Simulation summary

As measured, unstrained V5B2Si (I4/mcm) has a volume of 11.38 Å³/atom (diffraction). We ran DFT-PBEsol on V5B2Si in I4/mcm (+1% biaxial strain in the (001) plane) and found that its atomic volume is 11.2 Å3/atom.
In experiments on ZnS (4-layer polytype, P63mc), the volume is 19.81 Å³/atom (diffraction). When 18R-ZnS in R3m (started as R3m (form 1)) is calculated with DFT-PBEsol, the atomic volume is 19.1 Å3/atom.
When CuAlI3Br in Cm is calculated with PBE+D3(BJ), the atomic volume is 29.4 Å3/atom.
When Nb4AlCN4 in R3m, no. 160 (at 7.5 gigapascals) is calculated with DFT-PBE, the atomic volume is 10.3 Å3/atom.
When HfNbN2 in P4/mmm, no. 123 is calculated with DFT-PBEsol, the atomic volume is 10.9 Å3/atom.
When NaZn4Sb2 in R-3m, no. 166 is calculated with DFT-PBE, the atomic volume is 22.9 Å3/atom.
Experimentally, GaN (P63mc) has a volume of 11.52 Å³/atom (diffraction). When wurtzite gallium nitride is calculated with DFT (LDA), the atomic volume is 11.1 Å3/atom.
When unstrained Rb2PdI6 (Fm-3m) is measured, the volume is 38.87 Å³/atom (diffraction). When vacancy-ordered double perovskite rubidium hexaiodopalladate (-1.5% axial strain in the [111] direction) is calculated with PET-OMat-S (machine-learned potential), the atomic volume is 41.4 Å3/atom.